Computed values

Within r2SCAN meta-GGA, Ti₅Cu₃Ga₂ (P3m1) is found to have a total magnetic moment per atom of 0.07 μB per atom.

Within HSE06 hybrid DFT, UAuSb2 (P4/nmm) (remark: not the ground state) is found to have a total magnetic moment per atom of 0.70 μB per atom. As measured, it has a saturation moment per atom of 0.2 μB (1.9 K, spontaneous magnetization).

Within r2SCAN meta-GGA, ZrMn₂Zn₃ (P4/mmm) (-3% equibiaxial strain in (001)) is found to have a total magnetic moment per atom of 0.00 μB per atom.

Within HSE06 hybrid DFT, MgMn3SSe3 (P3m1) is found to have a total magnetic moment per atom of 1.87 μB per atom.

Within rSCAN, Mn₃CoSn₄ (P4/mmm) is found to have a total magnetic moment per atom of 1.34 μB per atom.

Ba6Mo3O14 (P3) was studied in r2SCAN meta-GGA, where its total magnetic moment per atom equals 0.09 μB per atom.

full-Heusler Co₂FeAl (ε_biax = +2.4% in the (110) plane, all other strains zero) was studied in DFT (PBEsol), where its total magnetic moment per atom equals 1.24 μB per atom. When unstrained Co2FeAl (Fm-3m) is measured, the saturation moment per atom is 1.32 μB (low temperature compared to Tc, SQUID magnetometry).

Ti₂FeIr₂CoAl₂ (P4̄m2) was studied in DFT (PBEsol), where its total magnetic moment per atom equals 0.11 μB per atom.

Within DFT-LDA, NpNi₂Ge₂ (I4/mmm) is found to have a total magnetic moment per atom of 0.00 μB per atom.

BaVI4 (P2/m) (spins up-up-down) was studied in TPSSh, where its total magnetic moment per atom equals 0.17 μB per atom.

Ti₂VSSe₅ (P3m1) (+4.5% shear, axes [112̄0] and [11̄00]) was studied in HSE06+D3(BJ), where its total magnetic moment per atom equals 0.13 μB per atom.

Li₂BaCrO₄ (I4̄2m) (udud magnetic order) was studied in PBEsol+U, where its total magnetic moment per atom equals 0.00 μB per atom.

Within N12, CoCuSn (I4mm) (under an applied pressure of 8 GPa) is found to have a total magnetic moment per atom of 0.20 μB per atom.

Cr₄WC₄N (R3̄m) was studied in HSE06 hybrid DFT, where its total magnetic moment per atom equals 0.91 μB per atom.

Within DFT (PBEsol), fluorite-type NpH₂ (remark: not the ground state) is found to have a total magnetic moment per atom of 1.27 μB per atom.

Within HSE06 hybrid DFT, MgV₂O₅ (Cmcm) is found to have a total magnetic moment per atom of 0.25 μB per atom.

RaCrSeO₆ (P312) (under an applied pressure of 6 GPa) was studied in HSEsol, where its total magnetic moment per atom equals 0.22 μB per atom.

Within DFT-LDA, Co3Ge (Pm-3m) is found to have a total magnetic moment per atom of 0.27 μB per atom.

Within LAK, CaFeIrGe₂ (I4̄m2) is found to have a total magnetic moment per atom of 0.61 μB per atom.

Within WC, Fe₂Co (P3̄m1) (+1.2% equibiaxial strain in (0001)) is found to have a total magnetic moment per atom of 2.27 μB per atom.

Within DFT (PBEsol), MnCo7 (Fm-3m) (+2% biaxial strain in the (001) plane) is found to have a total magnetic moment per atom of 1.53 μB per atom.

Within DFT-LDA, MnIrO₄ (P2₁) is found to have a total magnetic moment per atom of 0.39 μB per atom.

CrPd₆Au₂ (C2/m) was studied in r2SCAN-L, where its total magnetic moment per atom equals 0.39 μB per atom.

Ca₂Ti₂As₂OCl₂ (I4/mmm) (-1.5% equibiaxial strain in (001)) was studied in HSE06 hybrid DFT, where its total magnetic moment per atom equals 0.21 μB per atom.

Within r2SCAN meta-GGA, WTiCrC₃ (P3m1) is found to have a total magnetic moment per atom of 0.10 μB per atom.

Within optB88-vdW+SOC, Cu₃FeS₄ (I4̄2m) is found to have a total magnetic moment per atom of 0.32 μB per atom.

Within PBEsol+SOC, RuNi₂Pt₂Pd (P4/mmm) is found to have a total magnetic moment per atom of 0.22 μB per atom.

Mg₂GdPt₉ (R3̄m) was studied in HSE06 hybrid DFT, where its total magnetic moment per atom equals 0.59 μB per atom.

Within WC, HfTiBr6 (Fm-3m) (remark: not the ground state) is found to have a total magnetic moment per atom of 0.25 μB per atom.

Within r2SCAN meta-GGA, Y₂CoTiO₆ (R3̄) is found to have a total magnetic moment per atom of 0.30 μB per atom.

Na2MoF6 (P-31m) (+0.75% biaxial strain in the (10-10) plane) was studied in DFT (PBEsol), where its total magnetic moment per atom equals 0.22 μB per atom.

InNiF6 (R-3) (spins alternating (0001) planes) was studied in r2SCAN meta-GGA, where its total magnetic moment per atom equals 0.00 μB per atom.